* rock-salt NaBr [Fm-3m]: r²SCAN lattice constant a 5.932 Å, density 3.274 g/cm³, mean distance to the nearest neighbour 2.966 Å, shortest distance from Br to its first shell of neighbours 2.966 Å, longest distance from Br to its first shell of neighbours 2.966 Å [observed: a = 5.974 Å (305 K, diffraction), density 3.2 g/cm³ (NaCl structure)]
* rhombohedral MgCuO2 [R3m]: MACE-MPA-0 (machine-learned potential) volume 12.0 Å³ per atom
* tetragonal LiBGeO4 [I-4]: PBEsol (remark: doubtful) hole mass (harmonic mean over directions) 3.934 m_e
* Heusler LiPd2Ge [Fm-3m], -3% uniaxial strain along [001], other dimensions held: PBEsol mean distance to the nearest neighbour 2.567 Å, shortest distance from Ge to its first shell of neighbours 2.567 Å, longest distance from Ge to its first shell of neighbours 2.567 Å